First-principles data

Formula & Symmetry & Case & experimental value & Functional & Remark & Result \\
\hline
NbW3 & Cmmm & (010) surface, 4.5 Å film & - & revPBE & doubtful & density of states within about 0.2 eV of the Fermi level 1.062 states/eV per atom \\
TiMoSeTe$_{3}$ & P3m1, no. 156 & P$_{Se}$ center, 1 of 4 replaced & - & rev-vdW-DF2 & - & substitution energy 1.0 eV \\
ordered Ga$_{0.5}$Al$_{0.5}$N(11-20) slab & P3m1, no. 156 & 6.3 Å thick film & - & PBE & - & electron affinity 3.5 eV \\
rutile SnO$_{2}$(001) slab & P4$_{2}$/mnm, no. 136 & 6.4 Å thick film & SnO2 (P42/mnm): ionisation energy 8.6 eV & vdW-DF-cx & - & ionization potential 6.7 eV \\
TiO$_{2}$ & P3$_{2}$21, no. 154 & - & TiO2 (P42/mnm): volume 10.39 Å³/atom (diffraction) & PBEsol & - & volume 20 Å³ per atom \\
HfZrSnSe$_{6}$ & P312, no. 149 & isolated sheet, 1L & - & PBE+D3(BJ) & - & energy of formation -0.9 eV per atom \\
CoCu & Pmmn & - & - & PET-OMat-S (machine-learned potential) & - & energy of formation 0.1 eV per atom \\
Ru$_{2}$HgSi(110) slab & P4/mmm, no. 123 & 8.3 Å thick film & - & PBE & - & density of states within about 0.2 eV of the Fermi level 1.050 states/eV per atom \\
theta-Al$_{2}$O$_{3}$ & C2/m, no. 12 & - & Al2O3 (phase not stated): formation enthalpy -1676 kJ/mol (298.15 K) & optB88-vdW & doubtful: it includes the strain energy of another functional's geometry & energy of formation -3.4 eV per atom \\
InBP$_{2}$ & R3m, no. 160 & P$_{In}^{0}$ center, 28 atoms/cell & - & r2SCAN+rVV10 & - & density of states within about 0.4 eV of the Fermi level 0.038 states/eV per atom \\
ordered Sn$_{0.75}$Ge$_{0.25}$S$_{2}$ & P2/m, no. 10 & isolated sheet, 1L & - & PBE0@PBE & - & theoretical band gap 2.7 eV \\
ordered MoS$_{1.5}$Se$_{0.5}$ & P-3m1, no. 164 & Vac$_{Mo}^{0}$ center (next to 6 S), 36-atom supercell, elemental reference states & - & LDA & doubtful: it includes the strain energy of another functional's geometry & defect formation energy 6.9 eV \\
Si$_{2}$CO$_{6}$ & C2, no. 5 & B$_{C}$ center, 1 of 6 replaced & - & PBEsol & - & net spin moment of the cell 1 μB; largest spin moment on one atom 0.143 μB \\
ZrNbC$_{2}$ & R-3m, no. 166 & - & - & PET-MAD-S 1.6 (machine-learned potential) & - & energy of formation -0.9 eV per atom \\
TiCuAl & P3m1 & (11-20) surface, 4.2 Å film & - & PET-OMat-S (machine-learned potential) & - & surface energy 1.5 J/m² \\
ordered In$_{0.25}$Ga$_{0.25}$Al$_{0.5}$P(010) slab & Cm, no. 8 & 9.9 Å thick film & - & PBE & - & surface energy 0.8 J/m² \\
MgI$_{2}$O$_{6}$ & P3, no. 143 & Li$_{i}^{0}$ center, 27 atoms/cell & - & PBE+D3(BJ) & - & largest shift of a host atom 1.972 Å \\
Cs(110) slab & Fm-3m, no. 225 & 16.1 Å thick film & - & r2SCAN & - & density of states within about 0.2 eV of the Fermi level 1.171 states/eV per atom \\
SnPbSi$_{2}$S$_{6}$ & R3, no. 146 & - & - & PBEsol & - & energy of formation -0.4 eV per atom \\
TiCu & P-6m2 & (11-20) surface, 5.4 Å film & - & PBEsol & doubtful: it includes the strain energy of another functional's geometry & surface energy 1.8 J/m² \\
In5PAs4 & R3m & - & - & PET-OMat-S (machine-learned potential) & - & lowest optical phonon at the zone centre (negative if imaginary) 32.04 cm⁻¹ \\
K4Sn3Si9P12 & Pm & - & - & PET-OMAD-S (machine-learned potential) & - & energy of formation -0.2 eV per atom \\
TaNbO$_{5}$ & Pmn2$_{1}$, no. 31 & P$_{O}$ center (next to 2 Nb and 1 Ta), 1 of 20 replaced & - & PW91 & doubtful: it includes the strain energy of another functional's geometry & substitution energy 6.5 eV \\
IrCo$_{4}$(001) slab & C2/m, no. 12 & 10.7 Å thick film & - & PBE & - & mean distance to the nearest neighbour 2.466 Å; distance between the film's outermost nuclei 9.554 Å; shortest distance between two atoms 2.446 Å \\